DFT results

r²SCAN run on TiFeIrGa (F-43m, cubic) finished: maximum local magnetic moment = 0.84 Bohr magnetons, net magnetization = 0.00 T, min(E_non-FM) − EFM = -10 meV per magnetic atom
r²SCAN run on elpasolite K2NaFeF6 finished: maximum local magnetic moment = 4.02 Bohr magnetons, net magnetization = 0.00 T, min(E_non-FM) − EFM = -1 meV per magnetic atom
r²SCAN run on VNiH3 (Cmcm, orthorhombic) finished: maximum local magnetic moment = 1.29 Bohr magnetons, net magnetization = 0.00 T, absolute DOS spin polarization at EF = 0.00 %
r²SCAN+U run on SrFe2O4 (P2_1, monoclinic) finished: maximum local magnetic moment = 3.68 Bohr magnetons, net magnetization = 0.00 T, min(E_non-FM) − EFM = -286 meV per magnetic atom
r²SCAN+U run on NiPd(BO3)2 (R-3, rhombohedral) finished: maximum local magnetic moment = 1.71 Bohr magnetons, net magnetization = 0.00 T, min(E_non-FM) − EFM = -2 meV per magnetic atom
r²SCAN+U run on Ni3O4 (Cmmm, orthorhombic) finished: maximum local magnetic moment = 1.66 Bohr magnetons, net magnetization = 0.00 T, min(E_non-FM) − EFM = -105 meV per magnetic atom
r²SCAN+U run on Mg3Ni4O8 (R-3m, rhombohedral) finished: maximum local magnetic moment = 1.70 Bohr magnetons, net magnetization = 0.00 T, min(E_non-FM) − EFM = -2 meV per magnetic atom
r²SCAN run on Sc2Os3Si (P6_3/mmc, hexagonal) (remark: the magnetic order is undecided) finished: maximum local magnetic moment = 0.47 Bohr magnetons, net magnetization = 0.18 T, absolute DOS spin polarization at EF = 26 %, min(E_non-FM) − EFM = 3 meV per magnetic atom
r²SCAN run on Fe5CoB2 (I-4m2) finished: maximum local magnetic moment = 2.99 Bohr magnetons, net magnetization = 2.14 T, absolute DOS spin polarization at EF = 1 %, min(E_non-FM) − EFM = 20 meV per magnetic atom
r²SCAN run on KCo2Ge2 (I4/mmm) finished: maximum local magnetic moment = 0.73 Bohr magnetons, net magnetization = 0.00 T, absolute DOS spin polarization at EF = 0.00 %, min(E_non-FM) − EFM = -5 meV per magnetic atom
r²SCAN+U run on Ni5Ge4O13 (C2, monoclinic) (remark: the magnetic order is undecided) finished: maximum local magnetic moment = 1.68 Bohr magnetons, net magnetization = 0.09 T, min(E_non-FM) − EFM = -42.4 meV per magnetic atom
r²SCAN+U run on LaCu4Ti2TaO12 (P-1, triclinic) finished: maximum local magnetic moment = 0.75 Bohr magnetons, net magnetization = 0.00 T, min(E_non-FM) − EFM = -2.5 meV per magnetic atom
r²SCAN run on LiCaO (P4/mmm, tetragonal) (remark: the magnetic order is undecided) finished: maximum local magnetic moment = 0.08 Bohr magnetons, net magnetization = 0.19 T, absolute DOS spin polarization at EF = 30 %
r²SCAN+U run on lithium nickelate (LiNiO2) (P2_1/c, monoclinic) finished: maximum local magnetic moment = 1.13 Bohr magnetons, net magnetization = 0.35 T, min(E_non-FM) − EFM = 5 meV per magnetic atom
r²SCAN run on BaBO3 (Pnma, orthorhombic) (remark: the magnetic order is undecided) finished: maximum local magnetic moment = 0.43 Bohr magnetons, net magnetization = 0.00 T, min(E_non-FM) − EFM = 0.0 meV per magnetic atom
r²SCAN run on alpha-gadolinium molybdate (remark: the magnetic order is undecided) finished: maximum local magnetic moment = 6.88 Bohr magnetons, net magnetization = 0.70 T, min(E_non-FM) − EFM = 0.0 meV per magnetic atom
r²SCAN+rVV10 run on OsO2Br2 (I4/mmm, tetragonal) finished: maximum local magnetic moment = 0.34 Bohr magnetons, net magnetization = 0.00 T, absolute DOS spin polarization at EF = 0.00 %, min(E_non-FM) − EFM = -19 meV per magnetic atom
r²SCAN run on MgMnPd (P4/nmm, tetragonal) finished: maximum local magnetic moment = 3.98 Bohr magnetons, net magnetization = 0.00 T, absolute DOS spin polarization at EF = 0.00 %, min(E_non-FM) − EFM = -196.5 meV per magnetic atom
r²SCAN+rVV10 run on MnZnAl2Sb2Te2 (R3m, rhombohedral) finished: maximum local magnetic moment = 4.31 Bohr magnetons, net magnetization = 0.00 T, min(E_non-FM) − EFM = -62 meV per magnetic atom
r²SCAN run on VW2O6 (P4_2/mnm, tetragonal) finished: maximum local magnetic moment = 1.51 Bohr magnetons, net magnetization = 0.00 T, absolute DOS spin polarization at EF = 0.00 %, min(E_non-FM) − EFM = -32.1 meV per magnetic atom
r²SCAN run on Fe3Al4Ti9N16 (P3m1, trigonal) finished: maximum local magnetic moment = 3.16 Bohr magnetons, net magnetization = 0.00 T, absolute DOS spin polarization at EF = 0.00 %, min(E_non-FM) − EFM = -188 meV per magnetic atom
r²SCAN run on Fe3Pt (Pm-3n, cubic) finished: maximum local magnetic moment = 3.06 Bohr magnetons, net magnetization = 2.05 T, absolute DOS spin polarization at EF = 49 %, min(E_non-FM) − EFM = 244 meV per magnetic atom [lab value: Fe3Pt (Cu3Au (L1_2) type, ordered, Pm-3m): saturation moment per atom 2.2 μB (extrapolated to 0 K, magnetization); Fe3Pt (Pm-3m): ordered moment 2.7 μB (for Fe)]
r²SCAN run on Mn2CoNi (Fm-3m, cubic) finished: maximum local magnetic moment = 3.42 Bohr magnetons, net magnetization = 2.20 T, absolute DOS spin polarization at EF = 74 %, min(E_non-FM) − EFM = 165 meV per magnetic atom
r²SCAN run on MnCoNi6 (Fm-3m, cubic) finished: maximum local magnetic moment = 3.50 Bohr magnetons, net magnetization = 1.31 T, absolute DOS spin polarization at EF = 64 %, min(E_non-FM) − EFM = 24 meV per magnetic atom
r²SCAN+U run on bixbyite titanium sesquioxide (Ia-3, cubic) finished: maximum local magnetic moment = 0.73 Bohr magnetons, net magnetization = 0.42 T, min(E_non-FM) − EFM = 4 meV per magnetic atom
r²SCAN run on triiron silicide (Fe3Si) (Fm-3m, cubic) finished: maximum local magnetic moment = 2.65 Bohr magnetons, net magnetization = 1.72 T, absolute DOS spin polarization at EF = 40 %, min(E_non-FM) − EFM = 80 meV per magnetic atom [lab value: ordered moment 2.15 μB (Cu2MnAl type, for Fe, Fe II site), saturation magnetisation 1.24 T]
r²SCAN+U run on Zn2NiSeO6 (C2/c, monoclinic) (remark: the magnetic order is undecided) finished: maximum local magnetic moment = 1.68 Bohr magnetons, net magnetization = 0.22 T, min(E_non-FM) − EFM = 0.0 meV per magnetic atom
r²SCAN run on FePd2 (I4/mmm, tetragonal) finished: maximum local magnetic moment = 3.35 Bohr magnetons, net magnetization = 1.07 T, absolute DOS spin polarization at EF = 59 %, min(E_non-FM) − EFM = 24 meV per magnetic atom
r²SCAN+U run on La3YCr4O16 (P-4m2) finished: maximum local magnetic moment = 0.76 Bohr magnetons, net magnetization = 0.00 T, min(E_non-FM) − EFM = -9 meV per magnetic atom
r²SCAN+U run on CuMnF6 (P-1, triclinic) finished: maximum local magnetic moment = 2.51 Bohr magnetons, net magnetization = 0.00 T, min(E_non-FM) − EFM = -3 meV per magnetic atom
r²SCAN run on Ti2RuO6 (P42/mnm) finished: maximum local magnetic moment = 1.10 Bohr magnetons, net magnetization = 0.00 T, min(E_non-FM) − EFM = -15 meV per magnetic atom
r²SCAN+U run on monazite-type lanthanum chromate(V) (remark: the magnetic order is undecided) finished: maximum local magnetic moment = 0.77 Bohr magnetons, net magnetization = 0.14 T, min(E_non-FM) − EFM = 2 meV per magnetic atom